HSE06 gives wurtzite SiGe a calculated smallest direct gap of 1.110 eV.
PBEsol gives Pt4Ge3Si3 in Pm (+2.25% shear strain between [100] and [001]) a mean distance to the nearest neighbour of 2.433 Å, a shortest distance from Ge to its first shell of neighbours of 2.410 Å and a longest distance from Ge to its first shell of neighbours of 2.885 Å.
PBEsol predicts that Hg<sub>2</sub>SSe in Pmc2<sub>1</sub>, No. 26 (on the lattice of Cd2SSe) has a mean distance to the nearest neighbour of 2.555 Å and a mean distance from the Hg site to its 4 nearest neighbours of 2.582 Å.
r²SCAN gives L21 SnCo<sub>2</sub>Ti (remark: doubtful) a density of states within about 0.2 eV of the Fermi level of 0.210 states/eV per atom and a spin polarisation near the Fermi level of 99.27 %.
LDA predicts that In<sub>2</sub>CuCoLi<sub>4</sub> in R3m, No. 160 (+1.5% biaxial strain in the (11-20) plane) has a net magnetic moment of 0.00 μB per atom.
r²SCAN predicts that CdMgTe<sub>2</sub> in P4/mmm, No. 123 (-0.5% uniaxial strain along [001]) has a density of states within about 0.2 eV of the Fermi level of 0.165 states/eV per atom, a mean Fermi velocity of 4.010 10⁵ m/s, an energy relative to the unstrained cell of 0.146 meV/atom and a uniaxial stress, positive in tension of -0.378 GPa.
PBE gives fluorite-type SrCl<sub>2</sub> (+2.25% shear strain between [110] and [001]) (remark: without LO-TO splitting) a highest zone-center phonon frequency of 173 cm⁻¹.
PBE gives SnZrPb<sub>2</sub>O<sub>6</sub> in P4/mmm, No. 123 a volume of 14.4 Å³ per atom.
SevenNet-0+D3(BJ) (machine-learned potential) gives HfPbSi<sub>2</sub>O<sub>8</sub> in Imm2, No. 44 a volume of 10.5 Å³ per atom.
GW (G₀W₀@PBE) predicts that Nb<sub>2</sub>LiKO<sub>6</sub> in R3, No. 146 has a calculated band gap of 4.15 eV.
r²SCAN predicts that NiO in P4/nmm has a net magnetic moment of 0.43 μB per atom.
PBEsol gives HfFe<sub>2</sub>SrO<sub>6</sub> in P4/mmm, No. 123 (remark: doubtful: it includes the strain energy of another functional's geometry) a formation energy of -2.07 eV per atom.
PBEsol predicts that AgPt in P-6m2, No. 187 (+2.25% uniaxial strain along [0001], other dimensions held) has a mean distance to the nearest neighbour of 2.757 Å, a shortest distance from Pt to its first shell of neighbours of 2.757 Å and a longest distance from Pt to its first shell of neighbours of 2.905 Å.
r²SCAN gives hcp Hf (remark: doubtful) a mean Fermi velocity of 4.239 10⁵ m/s.
PBEsol predicts that B20 RuSi has a Poisson's ratio (Hill average) of 0.294, a longitudinal speed of sound in a polycrystal of 6.744 km/s, a transverse speed of sound in a polycrystal of 3.640 km/s and an elastic Debye temperature of 515.8 K.
PBEsol gives Zr<sub>3</sub>Si<sub>3</sub>N<sub>8</sub> in R3, No. 146 (+2.4% biaxial strain in the (0001) plane) an energy relative to the unstrained cell of 11.84 meV/atom and a mean in-plane stress, positive in tension of 6.251 GPa.
MACE-MPA-0 (machine-learned potential) predicts that GaScO<sub>3</sub> in Pnma, No. 62 has a volume of 10.4 Å³ per atom.
PBE gives TiZr<sub>2</sub>HfO<sub>8</sub> in Pm, No. 6 (-1.5% biaxial strain in the (010) plane) an energy relative to the unstrained cell of 5.674 meV/atom and a mean in-plane stress, positive in tension of -5.081 GPa.
PBEsol gives AlGa<sub>2</sub>PAs<sub>2</sub> in I-4m2, No. 119 a calculated band gap of 1.01 eV.
SevenNet-l3i5 (machine-learned potential) gives SnAg<sub>2</sub>Cu in Fm-3m, No. 225 a lowest optical phonon at the zone centre (negative if imaginary) of 85.08 cm⁻¹.
GLLB-SC predicts that Ag<sub>2</sub>KPS<sub>4</sub> in I-42m, No. 121 (+2% biaxial strain in the (100) plane) has a mean electron effective mass of 0.26 electron masses.
MACE-MPA-0 (machine-learned potential) predicts that CrTa<sub>2</sub>C<sub>3</sub> in Immm, No. 71 has a volume of 10.4 Å³ per atom.
PBEsol+D3(BJ) gives Ga<sub>2</sub>Ag<sub>2</sub>SSe<sub>3</sub> in P3m1, No. 156 (on the lattice of In2Ga2SSe3) a density of states within about 0.2 eV of the Fermi level of 0.402 states/eV per atom.
PBE+D3(BJ) gives TiSSe in P3m1 (on the lattice of HfSSe) (remark: doubtful: the gap is so narrow that the bands may be crossed or inverted) a calculated band gap of 0.14 eV.
HSE03 predicts that FeOCl in P2/c, No. 13 (-0.5% uniaxial strain along [100]) has a largest spin moment on one atom of 3.878 μB.
PBEsol predicts that a 2D form of GaTe (-1% biaxial strain in its plane) has an ionization potential of 5.36 eV.
PBE gives Nb3Ru2NiC3 in Pmma a net magnetic moment of 0.00 μB per atom.
PBEsol gives GeSi<sub>3</sub>O<sub>8</sub> in C2/m, No. 12 (+1% biaxial strain in the (100) plane, other dimensions held) a mean electron effective mass of 0.41 electron masses.
PBE predicts that Ga<sub>2</sub>AgLiSi<sub>2</sub> in P-3m1, No. 164 (at 1.5 GPa) has a volume of 17.3 Å³ per atom.
PBEsol gives PdP<sub>2</sub> in C2/c, No. 15 (+1.5% biaxial strain in the (001) plane) (remark: doubtful: the gap is so narrow that the bands may be inverted) a mean electron effective mass of 0.21 electron masses.
MACE-MPA-0 (machine-learned potential) gives Nb2AsP in Cc a shear modulus (Hill average) of 102.3 GPa, a Young's modulus (Hill average) of 261.5 GPa, a Poisson's ratio (Hill average) of 0.279, a longitudinal speed of sound in a polycrystal of 6.729 km/s, a transverse speed of sound in a polycrystal of 3.728 km/s and an elastic Debye temperature of 486.1 K.
PBEsol predicts that Bi<sub>2</sub>Te<sub>3</sub> in R-3m, No. 166 (-2.25% biaxial strain in the (0001) plane, other dimensions held) has a calculated band gap of 0.23 eV. Experimentally, unstrained Bi2Te3 (rhombohedral tetradymite, R-3m) has a band gap of 0.15 eV (spectroscopy).